First-principles data

[PBE] YScTa2O8 [C2], +0.5% biaxial strain in the (001) plane: volume = 12.0 Å³/atom
[PBEsol] Zr3TiN2 [Pm], -1.2% biaxial strain in the (010) plane: volume = 14.6 Å³/atom
[optB88-vdW] Pb₂Si₄C₃Ge₃ [#156]: volume = 18.8 Å³/atom
[GFN1-xTB (tight binding)] SnSi₃CGe₃ [#8], under uniaxial strain of +2.4% in the [001] direction: volume = 20.7 Å³/atom
[PET-OMat-S+D3(BJ) (machine-learned potential)] Sn₂SSe₃ [#156]: volume = 24.8 Å³/atom
[PW91] MgTe [#216]: volume = 34.9 Å³/atom [experiment: MgTe (P63mc): volume 33.00 Å³/atom (diffraction)]
[PET-OMat-S (machine-learned potential)] BiSe [P63/mmc]: volume = 28.1 Å³/atom [experiment: BiSe (Fm-3m): volume 26.87 Å³/atom (diffraction)]
[PBEsol] Ca₂Cr₂O₅ [#55] (remark: not the ground state): volume = 11.4 Å³/atom